Simulation summary

## CaTeO3 [P2_1, monoclinic]
r2SCAN results
remark: without LO-TO splitting
highest phonon wavenumber at q = 0 (without LO–TO splitting): 803 cm⁻¹

## hilgardite-1A (Ca2B5O9Cl·H2O)
r2SCAN results
remark: without LO-TO splitting
highest phonon wavenumber at q = 0 (without LO–TO splitting): 3642 cm⁻¹

## SmOBr [P4/nmm, tetragonal]
r2SCAN+rVV10 results
remark: without LO-TO splitting
highest phonon wavenumber at q = 0 (without LO–TO splitting): 515 cm⁻¹

## La2O [P4/mmm, tetragonal]
r2SCAN results
remark: without LO-TO splitting
highest phonon wavenumber at q = 0 (without LO–TO splitting): 283 cm⁻¹

## In2S3 [P6_1, hexagonal]
r2SCAN+rVV10 results
remark: without LO-TO splitting
highest phonon wavenumber at q = 0 (without LO–TO splitting): 350 cm⁻¹
measured: In2S3 (tetragonal defect spinel, I41/amd): highest zone-centre phonon = 367 cm⁻¹ (Raman scattering)

## Tl3BiO3 [P2_1/m, monoclinic]
r2SCAN+rVV10 results
remark: without LO-TO splitting
highest phonon wavenumber at q = 0 (without LO–TO splitting): 482 cm⁻¹

## AgZnTe2 [I-42d, tetragonal]
r2SCAN+rVV10 results
remark: without LO-TO splitting
highest phonon wavenumber at q = 0 (without LO–TO splitting): 183 cm⁻¹

## Hg4OF6 [P6_3mc, hexagonal]
r2SCAN results
remark: without LO-TO splitting
highest phonon wavenumber at q = 0 (without LO–TO splitting): 507 cm⁻¹

## Sr3ZnGe2O8 [P-3m1, trigonal]
r2SCAN results
remark: has imaginary modes; without LO-TO splitting
highest phonon wavenumber at q = 0 (without LO–TO splitting): 868 cm⁻¹

## LuBi2O4Br [P4/mmm, tetragonal]
r2SCAN results
remark: without LO-TO splitting
highest phonon wavenumber at q = 0 (without LO–TO splitting): 554 cm⁻¹

## ordered Sr3As0.5P1.5 [P2_1/c, monoclinic]
r2SCAN+rVV10 results
remark: has imaginary modes; without LO-TO splitting
highest phonon wavenumber at q = 0 (without LO–TO splitting): 278 cm⁻¹

## CaTiN2 [P4/nmm, tetragonal]
r2SCAN results
remark: without LO-TO splitting
highest phonon wavenumber at q = 0 (without LO–TO splitting): 846 cm⁻¹

## ferruccite (NaBF4) [Cmcm, orthorhombic]
r2SCAN results
remark: without LO-TO splitting
highest phonon wavenumber at q = 0 (without LO–TO splitting): 1106 cm⁻¹

## orthorhombic LuCrO3
r2SCAN+U results
remark: without LO-TO splitting
highest phonon wavenumber at q = 0 (without LO–TO splitting): 701 cm⁻¹

## CuCd2(PO4)2 [P-1, triclinic]
r2SCAN results
remark: without LO-TO splitting
highest phonon wavenumber at q = 0 (without LO–TO splitting): 1067 cm⁻¹

## FePO4-II
PBEsol+U results
remark: without LO-TO splitting
highest phonon wavenumber at q = 0 (without LO–TO splitting): 1100 cm⁻¹